Calculated properties

According to r2SCAN meta-GGA, orthorhombic TiMgO3 in #63 (at the lattice parameters of MgGeO3) has a static dielectric constant of 166.6. When unstrained TiMgO3 (R-3) is measured, the static permittivity is 17.
According to r2SCAN meta-GGA, Sr2Ga2Al2Te5S3 in P1 has a static dielectric constant of 10.5.
According to DFT (PBEsol), orthorhombic Cd3PbSe3Te in #25 ((010)-plane biaxial strain: +3%, cell clamped out of plane) has a static dielectric constant of 12.3.
According to r2SCAN meta-GGA, rhombohedral CaSrRbO6I in #146 (10 GPa) has a static dielectric constant of 8.7.
According to r2SCAN meta-GGA, Ba2ZrSnO6 in Fm-3m (at 3 GPa) has a static dielectric constant of 22.6.
At the r2SCAN+D3(BJ) level, cubic CdCaRb2F6 in #225 shows a static dielectric constant of 11.7.
According to DFT (PBEsol), M-type LuTaO4 in C2/c has a static dielectric constant of 20.0. As measured, LuTaO4 (M'-type fergusonite, P2/a, P2/c) has a static permittivity of 16.2 (ceramic, 300 K, infrared reflectivity fit).
At the r2SCAN meta-GGA level, rhombohedral NaScSe2 in #160 shows a static dielectric constant of 13.1.
At the DFT (PBEsol) level, Rb2OsO2F4 in C2/m (+0.75% shear strain between [010] and [100]) (remark: doubtful) shows a static dielectric constant of 8.6.
At the DFT (PBEsol) level, monoclinic ZrLi2KCsSe4 in #3 (uniaxially strained by -3% along [100]) shows a static dielectric constant of 10.5.
At the DFT (PBEsol) level, rhombohedral TaLaSr2O6 in #148 shows a static dielectric constant of 42.3. In experiments on Sr(La0.5Ta0.5)O3 (alloy, P21/c), the static permittivity is 27.1 (ceramic, at 8.4 GHz).
At the r2SCAN+D4 level, Al2S2Se in I41md shows a static dielectric constant of 6.6.
According to DFT (PBEsol), tetragonal ordered Rb0.5Na0.5LiTe in #99 has a static dielectric constant of 9.5.
At the r2SCAN+D4 level, tetragonal CdRb3H5 in #140 shows a static dielectric constant of 7.6.
According to r2SCAN+D4, CdBe2S2Se in Imm2 has a static dielectric constant of 8.8.
At the DFT (PBEsol) level, monoclinic ScCdAgSe3 in #8 (remark: doubtful) shows a static dielectric constant of 10.7.
At the DFT (PBEsol) level, trigonal MgRbAsBr6 in #149 shows a static dielectric constant of 9.7.
At the r2SCAN meta-GGA level, tetragonal La2GeMoO8 in #82 ((001)-plane biaxial strain: +2.4%, cell clamped out of plane) shows a static dielectric constant of 17.9.
At the DFT (PBEsol) level, cubic ZnO2 in #205 ((001)-plane biaxial strain: -4.5%, cell clamped out of plane) shows a static dielectric constant of 9.2.
At the DFT (PBEsol) level, chalcopyrite ZnSiN2 shows a static dielectric constant of 9.6.
According to r2SCAN meta-GGA, wurtzite-stannite Cu2MgSiSe4 (uniaxial ε_[010] = +2.4%, ε⊥ = 0) (remark: doubtful) has a static dielectric constant of 9.2.
According to DFT (PBEsol), BaPbS2 in R-3m has a static dielectric constant of 30.9.
At the r2SCAN meta-GGA level, Cs3RbLi2P2 in Pm (+1.5% uniaxial strain along [100]) shows a static dielectric constant of 13.7.
At the r2SCAN meta-GGA level, rhombohedral NaH3N3C3O3Cl in #160 shows a static dielectric constant of 4.1.